crystal	symmetry	system	method	theoretical bandgap [eV]	experiment
monoclinic Te2O5	P2_1, monoclinic	-	HSE	3.2	-
orthorhombic HfO2	Pbca, orthorhombic	-	HSE	5.7	HfO2 (monoclinic, P21/c): band gap = 5.7 eV
trigonal Ga2Pt2Mg	P-3m1, trigonal	-	HSE	0.0	-
monoclinic Al16GaCu8Ag7S32	Cm, monoclinic	-	r2SCANh	2.2	-
rhombohedral TaCuO3	R-3, rhombohedral	-	r²SCAN	1.7	TaCuO3 (R-3c): band gap = 2.23 eV (powder, diffuse reflectance)
trigonal Zr2LiN3	P3_112, trigonal	start: r²SCAN	GW (G0W0 from r2SCAN)	1.6	-
ThZr2O6	C2/m	-	HSE	6.2	-
ilmenite KSbO3	-	-	DD-r2SCANH with spin-orbit coupling	6.5	-
tetragonal SnLa2O	P4/nmm, tetragonal	-	r²SCAN	0.0	-
rhombohedral TiCr4Al3O12	R-3, rhombohedral	-	r²SCAN	0.5	-
monoclinic Al4SiO8	C2/m, monoclinic	-	DD-RSH-CAM	8.9	Al4SiO8 (mullite, Pbam): band gap = 7.7 eV (single crystal, electron energy loss)
perovskite ZrBaS3	Pnma, orthorhombic	-	HSE	1.6	band gap = 1.96 eV (orthorhombic perovskite, single crystal, 80 K, photoluminescence)